{"compound": "BaGa2Te4 (barium gallium telluride)", "space_group": "No. 97", "method": "HSE06 hybrid DFT", "computed energy band gap [eV]": 1.24}
{"compound": "Na2PtO2 (sodium platinum oxide)", "space_group": "No. 71", "method": "DD-RSH-CAM with spin-orbit coupling", "computed energy band gap [eV]": 4.28}
{"compound": "Ni2FeTaO6", "space_group": "R3", "method": "HSE06 hybrid DFT", "computed energy band gap [eV]": 3.74}
{"compound": "Al3F11 (aluminum fluoride)", "space_group": "No. 15", "method": "HSE06 hybrid DFT", "computed energy band gap [eV]": 6.94}
{"compound": "BaSrZrNbO6", "space_group": "R-3", "method": "DD-r2SCANH with spin-orbit coupling", "computed energy band gap [eV]": 2.60}
{"compound": "SnNiTeO6", "space_group": "No. 163", "method": "HSE06 hybrid DFT", "computed energy band gap [eV]": 2.31}
{"compound": "NbNaSiO5", "space_group": "No. 14", "method": "r2SCAN meta-GGA", "computed energy band gap [eV]": 3.94}
{"compound": "cesium magnesium chloride", "space_group": "No. 194", "method": "DD-r2SCANH with spin-orbit coupling", "computed energy band gap [eV]": 8.89, "experimental value": "band gap 8.5 eV"}
{"compound": "La2ReO5 (lanthanum rhenium oxide)", "space_group": "No. 87", "method": "HSE06 hybrid DFT", "computed energy band gap [eV]": 2.11}
{"compound": "La2CoVO6", "space_group": "P21/c", "method": "HSE06 hybrid DFT", "computed energy band gap [eV]": 2.31}
{"compound": "Ga2InZnAs3Te", "space_group": "No. 31", "method": "HSE06 hybrid DFT", "computed energy band gap [eV]": 1.05}
{"compound": "Zn3In2O6 (zinc indium oxide)", "space_group": "No. 160", "method": "HSE06 hybrid DFT", "computed energy band gap [eV]": 2.23, "experimental value": "Zn3In2O6 (lamellar, wurtzite-type ZnO slabs interspersed with InO3 lamella, R-3m): band gap 2.6 eV"}